At the PBE level, the (11-20) surface of MgZnSe2 (space group P3m1) (6.2 Å film) shows an electron affinity of 3.51 eV.
According to PET-MAD-S 1.6 (machine-learned potential), wurtzite SiGe (space group P63mc) has a volume of 21.4 Å³ per atom.
At the r2SCAN+D3(BJ) level, neutral interstitial H in orthorhombic perovskite PbBaO₃ (relative to the pure elements, supercell of 30 atoms) (remark: doubtful: it includes the strain energy of another functional's geometry) shows a formation energy of -0.85 eV.
At the r2SCAN+D3(BJ) level, Sn₂S₂SeTe (space group P1, No. 1) shows a density of states within about 0.4 eV of the Fermi level of 0.166 states/eV per atom.
According to LDA, a (110) slab of Al₂CuAg (space group Pmmm, No. 47) (slab thickness = 4.1 Å) (remark: doubtful) has a density of states within about 0.2 eV of the Fermi level of 0.407 states/eV per atom.
At the r2SCAN+rVV10 level, the neutral Mo vacancy in Al₅Mo (space group R3̄c, No. 167) (supercell of 48 atoms) shows a density of states within about 0.4 eV of the Fermi level of 0.257 states/eV per atom.
At the PET-OMAD-S (machine-learned potential) level, SiSn (space group Amm2, No. 38) shows a volume of 26.7 Å³ per atom.
At the LDA level, a (112̄0) slab of SnMgSTe (space group R3m, No. 160) (slab thickness = 14.2 Å) shows a mean distance to the nearest neighbour of 2.610 Å, a distance between the film's outermost nuclei of 13.54 Å and a shortest distance between two atoms of 2.440 Å.
According to HSE06@PBE, a (001) slab of scheelite-type ZrSiO₄ (slab thickness = 10.5 Å) has an ionization energy of 8.69 eV.
At the r2SCAN level, a Si substitutional on Ga in Ga₂InN₃ (space group I4̄m2, No. 119) ((001) biaxial strain ε∥ = +2% (ordered-cell indexing), 1 of 10 sublattice sites) (remark: doubtful: it includes the strain energy of another functional's geometry) shows a substitution energy of -0.44 eV.
At the HSE06@PBE level, a two-dimensional (2D) nanosheet of 2H-WS₂ (2L) shows a calculated band gap of 1.97 eV. When WS2 (P63/mmc) is measured, the band gap is 2.19 eV (film, 2 layers, UPS and inverse photoemission).
According to vdW-DF-cx, a (112̄0) slab of alpha-MoB₂ (slab thickness = 9.1 Å) has a density of states within about 0.2 eV of the Fermi level of 0.500 states/eV per atom.
At the LDA level, a (100) slab of theta-Al₂O₃ (space group C2/m, No. 12) (slab thickness = 22.9 Å) shows an electron affinity of 2.81 eV. In the lab, Al2O3 (phase not stated) shows an electron affinity of 1.92 eV.
At the LDA level, a two-dimensional (2D) nanosheet of CdCaBr₄ shows a calculated band gap of 3.10 eV.
According to PET-OMat-S+D3(BJ) (machine-learned potential), GaLiS₂ (space group R3m, No. 160) has a formation energy of -1.02 eV per atom.
According to PBEsol+D3(BJ), a two-dimensional (2D) nanosheet of ε-InSe (space group P6̄m2, No. 187) (1L) has an ionization energy of 5.83 eV.